DFT results

The (101) surface plane of La4LuON4 (space group No. 12) was studied in r²SCAN+rVV10, where its surface energy equals 1.0 J/m2.
The (331) surface plane of HfRuTe (space group No. 216) was studied in DFT (r2SCAN) (remark: may be polar), where its surface energy equals 1.6 J/m2.
Ca6Cu5AuBiP5 (space group P-62m) was studied in r²SCANh, where its density equals 5.20 g/cm³ and its energy above competing phases equals 52 meV/atom.
As measured, AgCrSe2 (R3m) has a saturation moment per atom of 0.7 μB (hexagonal delafossite-type, polar R3m, single crystal, in a saturating field, pulsed-field magnetization). Within r²SCAN+rVV10, AgCrSe2 (space group No. 160) is found to have a net magnetic moment of 0.0 μB/atom.
LuWO5 (space group No. 15) was studied in hybrid DFT (HSE06), where its formation energy equals -2.4 eV/atom.
Ta5Ni35CuIn5Te4 (space group No. 38) was studied in DFT (r2SCAN), where its volume equals 13 Å³/atom.
Within hybrid DFT (HSE06), TiWFe2Os2Al2 (space group No. 122) is found to have a theoretical band gap of 0.6 eV.
Zr6Co5Bi6 (space group No. 25) was studied in DFT (r2SCAN), where its formation energy equals -0.4 eV/atom.
Within r²SCAN+rVV10, Mg10(CN2)9Cl2 (space group P-3m1) is found to have a volume of 12 Å³/atom.
BeZnP4 (space group No. 61) was studied in DFT (r2SCAN), where its formation energy equals -0.4 eV/atom.
PdCuAu3 (space group No. 12) was studied in DFT (r2SCAN), where its density equals 15.93 g/cm³, its energy above competing phases equals 19 meV/atom, its cohesive energy equals 3.71 eV/atom and its states at Fermi level equals 0.31 per eV per atom.
RbKSi2 (space group No. 195) was studied in DFT (r2SCAN), where its volume equals 33 Å³/atom.